Calculated properties

According to HSEsol, SnO$_{2}$ (tin dioxide) (space group P6$_{2}$22) has a calculated smallest direct gap of 3.541 eV. Experimentally, SnO2 (tetragonal, P42/mnm) has a band gap of 3.6 eV.
According to GW (G0W0@PBE), ordered Al$_{0.75}$In$_{0.25}$As (space group P$\bar{4}$3m) has a calculated smallest direct gap of 1.870 eV.
At the HSE06 hybrid DFT level, a freestanding sheet of La$_{2}$O$_{2}$Bi$_{2}$Se$_{3}$S shows a calculated smallest direct gap of 1.115 eV.
According to WC, ordered Ba$_{0.25}$Sr$_{0.75}$F$_{2}$ (space group R$\bar{3}$m) (-0.5% biaxial strain in the (0001) plane) has a calculated smallest direct gap of 7.007 eV.
According to HSE06@PBE, Hf$_{3}$Zr$_{3}$N$_{4}$O$_{6}$ (space group Cm) (+1% uniaxial strain along [010]) has a calculated smallest direct gap of 4.457 eV.
At the HSE06@PBE level, Li$_{4}$AsH (space group I4$_{1}$/a) shows a calculated smallest direct gap of 2.053 eV.
According to GGA-PBE, KCu$_{2}$NbSe$_{4}$ (space group Ama2) (at 4 GPa) has a calculated smallest direct gap of 1.332 eV.
According to HSE03, a freestanding sheet of MoTe$_{2}$ (molybdenum ditelluride) has a calculated smallest direct gap of 1.384 eV.
At the B3PW91 level, B2 cesium chloride (+1.5% biaxial strain in the (111) plane, other dimensions held) shows a calculated smallest direct gap of 6.966 eV. Measurements on unstrained CsCl (Pm-3m) find a band gap of 8.3 eV.
At the r²SCAN+D4 level, ordered Cd$_{0.25}$Zn$_{0.75}$S (space group P3m1) (+1.5% biaxial strain in the (10-10) plane, other dimensions held) shows a calculated smallest direct gap of 1.992 eV. In the lab, Cd0.25Zn0.75S (alloy, P63mc) shows a band gap of 3.2 eV (film, optical absorption).
According to GGA-PBE, Nowotny–Juza lithium zinc phosphide (+2% biaxial strain in the (001) plane, other dimensions held) has a calculated smallest direct gap of 1.257 eV.
According to PBE+SOC, LaAgO$_{2}$ (space group R$\bar{3}$m) (at 2.5 GPa) has a calculated smallest direct gap of 3.030 eV.
At the GW (G0W0@PBE) level, ordered MoS$_{1.5}$Se$_{0.5}$ (space group P2$_{1}$/m) (+2.4% biaxial strain in the (001) plane) shows a calculated smallest direct gap of 1.665 eV.
At the GGA-PBEsol level, Ga2GeSiO7 (space group Cm) shows a calculated smallest direct gap of 2.429 eV.
At the GW (G0W0@PBEsol) level, TiGeO$_{4}$ (space group Cmmm) (at 7.5 GPa) shows a calculated smallest direct gap of 3.068 eV.
According to DFT-LDA, monoclinic wolframite scandium niobate (-1% biaxial strain in the (001) plane) has a calculated smallest direct gap of 3.563 eV. In the lab, unstrained ScNbO4 (monoclinic wolframite-type, P2/c) shows a band gap of 4.8 eV (powder, UV-vis diffuse reflectance).
According to r2SCAN meta-GGA, Ba$_{2}$SbVO$_{6}$ (space group Amm2) (on the lattice of Pb2SbVO6) has a calculated smallest direct gap of 1.595 eV.
According to HSE06 hybrid DFT, ordered Sc$_{0.875}$Al$_{0.125}$N (space group Fmm2) has a calculated smallest direct gap of 2.482 eV.
According to HSE06 hybrid DFT, Pb$_{2}$Bi$_{2}$Se$_{5}$ (space group P$\bar{3}$m1) has a calculated smallest direct gap of 0.846 eV.
At the GGA-PBEsol level, LaTaO$_{4}$ (lanthanum tantalate) (space group I$\bar{4}$m2) (+1% uniaxial strain along [110], other dimensions held) shows a calculated smallest direct gap of 2.902 eV.
At the mBJ level, Cd$_{2}$ZnS$_{2}$Se (space group P3m1) shows a calculated smallest direct gap of 2.093 eV.
According to GGA-PBE, Ga8P7As (space group F-43m) (+2.25% biaxial strain in the (111) plane) has a calculated smallest direct gap of 0.920 eV.
At the GGA-PBE level, KScZr$_{2}$O$_{6}$ (space group Pmm2) (at 12 GPa) shows a calculated smallest direct gap of 3.929 eV.
At the AM05 level, RbSbF$_{6}$ (rubidium hexafluoroantimonate) (space group R$\bar{3}$) (+1.2% biaxial strain in the (10-10) plane) shows a calculated smallest direct gap of 4.431 eV.